DFT results

Task: estimate the HSE result for Bi$_{2}$Ca$_{2}$Ba in P$\bar{3}$m1 (remark: doubtful: the cell and its end members may not have kept one structure).
Answer: mixing enthalpy with respect to P$\bar{3}$m1 Ba$_{3}$Bi$_{2}$ and P$\bar{3}$m1 Ca$_{3}$Bi$_{2}$ -65.49 meV atom⁻¹

Task: estimate the GGA-PBEsol result for NiGeO$_{3}$ in R$\bar{3}$ (remark: doubtful).
Answer: hole effective mass (harmonic mean over directions) 5.072 mₑ

Q: What does HSE12s give for Pd$_{2}$SrSiAs in I4mm?
A: The mean atomic volume is 18.9 Å³/atom.

Task: estimate the r²SCAN result for ordered AlP$_{0.5}$As$_{0.5}$ in P2$_{1}$/m.
Answer: polycrystalline longitudinal elastic wave velocity v$_{l}$ 6.718 km/s, aggregate shear-wave velocity V$_{S}$ 3.872 km/s and Debye temperature from elastic constants 454.0 K

Task: estimate the HSE result for ordered KSbS$_{0.5}$TeSe$_{0.5}$ in P1.
Answer: calculated minimum vertical band gap 1.766 eV and hole effective mass (harmonic mean over directions) 1.720 mₑ

Task: estimate the HSE result for InSc$_{2}$YN$_{4}$ in I4/mmm (+2% [110] uniaxial strain).
Answer: calculated bandgap energy 1.66 eV

Task: estimate the PET-OMat-S (machine-learned potential) result for Sc4MoAl3 in I4/mmm.
Answer: minimum optical phonon frequency ω$_{min}$ at the Γ point (imaginary modes negative) 103.7 cm-1

Q: What does MACE-MPA-0 (machine-learned potential) give for BaMn2Sb2 in I4/mmm (remark: not the ground state; without LO-TO splitting)?
A: The highest Γ-point phonon frequency is 165 cm-1.

Q: What does PET-OMat-S (machine-learned potential) give for GaAuNi$_{2}$ in P4/mmm?
A: The minimum optical phonon frequency ω$_{min}$ at the Γ point (imaginary modes negative) is 96.58 cm-1.

Task: estimate the DSH result for PbCa$_{2}$Se$_{3}$ in P$\bar{3}$m1.
Answer: calculated bandgap energy 2.61 eV

Q: What does r²SCAN give for ordered Cs$_{0.25}$K$_{0.5}$Li$_{0.25}$Cl in Cmmm?
A: The mean electronic dielectric constant ε$_{∞}$ is 2.433 and the mean long-wavelength refractive index is 1.560.

Task: estimate the r²SCAN result for ordered Ba$_{0.5}$Sr$_{2.5}$SiO$_{5}$ in Fmm2 ((001)-plane biaxial strain: -2.4%).
Answer: E$_{strained}$ − E$_{unstrained}$ 9.359 meV atom⁻¹ and average in-plane stress (tensile positive) -4.358 GPa

Task: estimate the HSE result for In$_{2}$CdSe$_{2}$Te$_{2}$ in C2.
Answer: mean atomic volume 33.1 Å³/atom

Task: estimate the GGA-PBEsol result for ScMnFeCo3 in R3m.
Answer: net spin moment 1.59 μ_B/atom

Task: estimate the rVV10 result for VSnS3Te in P3m1 (remark: doubtful: it relaxed to a cell whose proportions differ from the given one's by over 8%).
Answer: mean atomic volume 23.1 Å³/atom

Task: estimate the QSGW result for TlAsF6 in R-3 (+3% biaxial strain in the (11-20) plane).
Answer: calculated bandgap energy 9.82 eV

Task: estimate the PET-MAD-S 1.6 (machine-learned potential) result for Zn$_{7}$P in Fm$\bar{3}$m.
Answer: bulk modulus 80 GPa

Q: What does r2SCAN+rVV10 give for Ga$_{2}$Se$_{2}$Te in R$\bar{3}$m ((0001)-plane biaxial strain: +0.5%)?
A: The lattice parameter a is 3.794 angstrom, the length of lattice vector c is 28.56 angstrom, the crystal density is 5.946 g/cm3, the mean NN distance is 2.595 angstrom, the minimum first-shell distance around Te is 2.970 angstrom and the largest Te–ligand distance in the first coordination shell is 2.970 angstrom.

Task: estimate the r²SCAN result for Nb₂WTiC₄ in No. 156.
Answer: enthalpy of formation -0.26 eV atom⁻¹

Task: estimate the BEEF-vdW result for Au$_{2}$RhBa in R$\bar{3}$m.
Answer: density of states within about 0.2 eV of the Fermi energy 0.634 states/eV per atom and Fermi-surface average of v$_{F}$ 4.446 10⁵ m/s

Q: What does DFT-LDA give for cubic antiperovskite Ca3GeO in Pm-3m (+1.5% uniaxial strain along [001])?
A: The mean atomic volume is 19.9 Å³/atom.
In experiments on unstrained Ca3GeO (Pm-3m), the volume is 21.14 Å³/atom (diffraction).

Q: What does MACE-MPA-0 (machine-learned potential) give for VTaGe in P4/nmm?
A: The mean atomic volume is 15.2 Å³/atom.

Task: estimate the AM05 result for double perovskite NbScBa$_{2}$O$_{6}$ in Fm$\bar{3}$m.
Answer: calculated minimum vertical band gap 2.691 eV

Q: What does r2SCAN+D3(BJ) give for La3CSb in Pm-3m?
A: The density of states within about 0.2 eV of the Fermi energy is 0.701 states/eV per atom.